According to r2SCAN meta-GGA, Ca2PdCuAs2 (P-6m2) has a modulus of rigidity of 38 GPa and a modulus of elasticity of 96 GPa.
At the r2SCAN+rVV10 level, CsLuF4 (P4/mbm, no. 127) shows a density ρ of 5.53 g/cc and an E_coh of 5.42 eV atom⁻¹.
According to r2SCAN+rVV10, RbCuF4 (Cmcm, no. 63) has a volume of 14.1 Å³/atom.
According to DFT (PBE), Cs5GdO4 (P42/n) has a volume of 36.9 Å³/atom.
At the DFT (PBE) level, potassium pentafluoroaluminate (P4/mmm, no. 123) shows a ΔHf of -3.23 eV atom⁻¹.
According to rev-vdW-DF2, PdI2Br2 (Pbam, no. 55) has a density ρ of 5.69 g/cc.
At the r2SCAN meta-GGA level, Be5In2S8 (P2/m, no. 10) shows a ΔHf of -1.00 eV atom⁻¹.
At the r2SCAN meta-GGA level, CaPd2AuSb (P4/nmm, no. 129) shows a computed bandgap of 0.00 eV.
According to r2SCAN+U, MgFeSi2O6 (I4/m, no. 87) has a computed minimum vertical gap between the valence and conduction bands of 3.77 eV.
At the r2SCAN+rVV10 level, LiZnCl3 (Cmc21) shows a volume of 21.3 Å³/atom.
According to r2SCAN meta-GGA, BaReF6 (R-3m) has a maximum local moment m_max of 1.47 μB, a net magnetization of 0.29 T and a ferromagnetic stabilization energy relative to the lowest competing magnetic order of 0.0 meV per magnetic atom.
According to r2SCAN meta-GGA, MgCuGa (Pnma) has a bulk modulus of 82 GPa.
According to HSE06 hybrid DFT, rock-salt strontium polonide has a computed bandgap of 2.21 eV.
According to r2SCAN+rVV10, Gd(OH)3·H2O (P21, no. 4) has a ΔHf of -1.78 eV atom⁻¹.
At the r2SCAN meta-GGA level, ScTiN2 (Fd-3m, no. 227) shows a ΔHf of -2.07 eV atom⁻¹.
At the r2SCAN meta-GGA level, FeNiP (P-62m) shows a ΔHf of -0.38 eV atom⁻¹.
At the r2SCAN+U level, Sr4FeO5 (P21/m, no. 11) shows a volume of 16.4 Å³/atom.
According to at 1064 nm, r2SCAN carried to HSE06's gap by Miller's rule, AlOF (R3m) (wavelength: 1064) has a maximum phase-matched effective nonlinear coefficient at 1064 nm of 0.03 pm/V, a phase-matched figure of merit d_eff²/n³ at 1064 nm of 0.00 pm²/V², an orientationally averaged second-order non-linear coefficient d for a 1064 nm pump of 0.13 pm/V and a largest second-harmonic d coefficient for all-parallel polarisations at a fundamental wavelength of 1064 nm of 0.28 pm/V.
According to r2SCAN meta-GGA, NaCdSb (P4/nmm) has a magnetization M of 0.00 Bohr magnetons per atom.
According to HSE06 hybrid DFT, Ba2NiRhO6 (Fm-3m) has a ΔHf of -1.65 eV atom⁻¹.
At the DFT (PBE) level, Cu3CdTi4O12 (Im-3, no. 204) shows a volume of 10.3 Å³/atom. Measurements on Cu3CdTi4O12 (Im-3) find a volume of 10.09 Å³/atom (diffraction).
According to r2SCAN+rVV10, K3Nb(O2)4 (I-42m) has a bulk modulus of 43 GPa.
According to r2SCAN meta-GGA, Co2P (P4/nmm) has a maximum local moment m_max of 1.09 μB, a net magnetization of 0.00 T, an absolute spin polarisation at the Fermi level of 0.0 % and a ferromagnetic stabilization energy relative to the lowest competing magnetic order of -19.8 meV per magnetic atom.
According to DFT (PBE), LiGd2AsO6 (P21/c, no. 14) has a volume of 11.4 Å³/atom.